Calculated properties

1. RbCaAs (space group P4/nmm): diffusion Monte Carlo on cohesion (with LDA's fixed nodes, against r2SCAN+rVV10) DMC correction to E_coh -0.23 eV per atom
2. SbO2 (space group Pna21): r²SCAN formation enthalpy -1.5 eV per atom [lab value: formation enthalpy = -907.5 kJ/mol for Sb2O4 (cervantite, 298.15 K)]
3. Ti3AlO (space group Cmcm), (130) surface: r²SCAN specific surface energy 1.8 J m-2
4. monoclinic AgMgGaTe3 (space group Cm): r²SCAN magnetization M 0.0 μ_B/atom
5. tetragonal Rh4In3Al (space group P4/mmm): r²SCAN magnetization M 0.0 μ_B/atom
6. monoclinic Cd3Te2Se (space group Cc): AMSET (on r2SCAN's bands) electron mobility μn in the solar cell 633.3 cm²/Vs, μp in the cell 34.6 cm²/Vs
7. triclinic RuSi4P4 (space group P1), light: lamp, lifetime: 1, gap: HSE06, bands: semilocal, shift: -0.32: AMSET (on r2SCAN's bands) (remark: with an input set by hand) electron mobility μn in the solar cell 401.4 cm²/Vs, μp in the cell 93.5 cm²/Vs
8. monoclinic Li2RhO3 (space group C2/m), bands: r2scan, kelvin: 600: r2SCAN+DMFT on the frontier bands at 600 K, paramagnetic long-lived local moment along one axis from paramagnetic DMFT on the frontier bands 1 μ_B
9. MgNiGe (space group Pnma): r²SCAN atomic volume 15 Å³/atom [lab value: volume = 15.25 Å³/atom (293 K, diffraction)]
10. tetragonal AgIn2SbTe2 (space group I-4m2): r2SCAN+rVV10 ρ_calc 5.84 g/cm³, energy relative to competing phases 17 meV/atom, energy of cohesion 2.99 eV per atom
11. tetragonal Os2Ge3 (space group P-4c2): HSE formation enthalpy -0.2 eV per atom
12. orthorhombic NaLi2AsO4 (space group Pmn21): r²SCAN magnetization M 0.0 μ_B/atom
13. triclinic CaCrP2O7 (space group P-1): HSE calculated smallest direct gap 4.65 eV, ρ_calc 3.23 g/cm³, energy relative to competing phases 1 meV/atom
14. rhombohedral Co3Ni2 (space group R-3m), (01-12) facet: r²SCAN specific surface energy 2.5 J m-2
15. cubic Y4MnGa12 (space group Im-3m): r²SCAN bulk elastic modulus 80 GPa
16. Ti3Zn3C (space group Fd-3m): r²SCAN formation enthalpy -0.5 eV per atom
17. monoclinic Rb2Ti4O9 (space group C2/m), (0 0 1) facet: r2SCAN+U specific surface energy 0.6 J m-2
18. monoclinic ScIrO4 (space group P2/c), double counting: following, bands: r2scan, kelvin: 600: r2SCAN+DMFT at 600 K, paramagnetic paramagnetic DMFT band gap 0.0 eV, DMFT instantaneous local magnetic moment 1.584 μ_B
19. CaS (space group F-43m): derived from DFT (r2SCAN) starting DFT (r2SCAN) gap for G0W0 4.13 eV
20. orthorhombic CaZn2 (space group Imma): r²SCAN magnetization M 0.0 μ_B/atom
21. heideite (FeTi2S4): PBEsol+DMFT at 600 K with a fixed double counting DMFT magnetic-ion character of the band-edge states (lesser of the two edge values, 0 if there is no gap or a broad band defines it) 0.00 %, average long-lived magnetic moment of the Fe atoms from DMFT 2.73 μ_B
22. trigonal LiMgAlF6 (space group P321): r2SCAN+rVV10 magnetization M 0.0 μ_B/atom
23. Fe7Al12 (space group P-1), (10-1) surface: r²SCAN vacuum work function 4.1 eV
24. orthorhombic TiVB2 (space group Amm2): r²SCAN formation enthalpy -0.9 eV per atom
25. brunogeierite (Fe2GeO4): r2SCAN+U, by a search for non-collinear orders net magnetisation with non-collinear spins allowed 0.00 μB per formula unit
26. Li2BeI4 (space group I-4), (116) surface: r2SCAN+rVV10 specific surface energy 0.3 J m-2
27. Zn2ScSbO6 (space group R3): r²SCAN ρ_calc 5.89 g/cm³, energy relative to competing phases 8 meV/atom, energy of cohesion 4.84 eV per atom
28. orthorhombic Fe5CoGa2 (space group Pbam): r²SCAN shear modulus G 71 GPa, Young's modulus (Y) 186 GPa
29. Sc2SnO2 (space group I4/mmm): r²SCAN atomic volume 17 Å³/atom
30. Cs2RbAu3As2 (space group R-3m), (0001) surface: r2SCAN+rVV10 (remark: may be polar) specific surface energy 0.4 J m-2
31. K4P2O6·4H2O (space group Cc), (010) surface: r2SCAN+rVV10 ionization potential (IP) 5.1 eV
32. monoclinic SeI3 (space group C2/m): optB86b-vdW magnetization M 0.0 μ_B/atom